First-principles data

Within PBE, Ca2FePd2Sb4 (I4/mmm) is found to have a cell volume per atom of 23.3 Å^3/atom.
Within PBE, Y2Fe3Co5B2 (P6/mmm) is found to have a cell volume per atom of 12.6 Å^3/atom.
anatase TiO2 was studied in rigid-ion Morse (force field), where its cell volume per atom equals 11.4 Å^3/atom. When it is measured, the volume is 11.37 Å³/atom (298 K, diffraction).
Within PBE, RhO2 (I41/amd) is found to have a cell volume per atom of 12.3 Å^3/atom.
MnVSi2 (P21) (ε_[010] = -3.6%, uniaxial) was studied in PBEsol, where its cell volume per atom equals 11.8 Å^3/atom.
YAlB2N4 (P-6m2) was studied in rev-vdW-DF2, where its cell volume per atom equals 11.7 Å^3/atom.
Within PBE, ordered In0.5Ga0.5AlO3 (Cm) (under biaxial strain of -1.5% in the (100) plane) is found to have a cell volume per atom of 11.1 Å^3/atom.
Al2PBi (R3m) (under biaxial strain of +1.5% in the (11-20) plane) was studied in PBE, where its cell volume per atom equals 27.0 Å^3/atom.